{"formula": "HfO₈V₃", "sg": "Cmmm", "xc": "PBE", "formation energy [eV per atom]": -2.62}
{"formula": "ZrO2", "sg": "P42/nmc", "case": "+3% uniaxial strain along [110]", "xc": "PBEsol", "volume [Å³ per atom]": 11.3, "experiment": "unstrained ZrO2 (P42/nmc): volume 11.13 Å³/atom (diffraction)"}
{"formula": "Li4RuMnO6", "sg": "C2", "xc": "PBE+U", "volume [Å³ per atom]": 9.2}
{"formula": "AlIn₂N₃", "sg": "I-4m2", "xc": "PW91", "theoretical smallest direct gap [eV]": 0.442}
{"formula": "IrO₂ (iridium(IV) oxide)", "case": "two-dimensional crystal, +1% biaxial strain in its plane", "xc": "PBEsol", "remark": "without LO-TO splitting", "highest zone-center phonon frequency [cm⁻¹]": 548}
{"formula": "Sr2TiMoO6", "sg": "I4/m", "case": "-1.5% uniaxial strain along [100]", "xc": "CHGNet 0.3.0 (machine-learned potential)", "energy relative to the unstrained cell [meV/atom]": 0.817, "uniaxial stress, positive in tension [GPa]": -1.585}
{"formula": "ordered In₁.₅Ga₀.₅S₃", "sg": "R3", "case": "-1.5% biaxial strain in the (0001) plane", "xc": "MACE-MPA-0 (machine-learned potential)", "volume [Å³ per atom]": 21.3}
{"formula": "Sn₃N₄ (tritin tetranitride)", "sg": "P6₃", "xc": "PBEsol", "energy relative to the P31c structure [meV/atom]": -3.04}
{"formula": "GeO₇Sc₂Si", "sg": "Cm", "xc": "WC", "volume [Å³ per atom]": 11.9}
{"formula": "CrNdSb₃", "sg": "Pbcm", "xc": "PBE", "formation energy [eV per atom]": -0.46}
{"formula": "AlO₆Sc₃", "sg": "Cm", "xc": "revPBE", "remark": "doubtful: it includes the strain energy of another functional's geometry", "formation energy [eV per atom]": -3.12}
{"formula": "ordered Cd₀.₇₅Hg₀.₂₅Te", "sg": "P3m1", "case": "+0.5% biaxial strain in the (0001) plane", "xc": "PBEsol", "volume [Å³ per atom]": 34.5}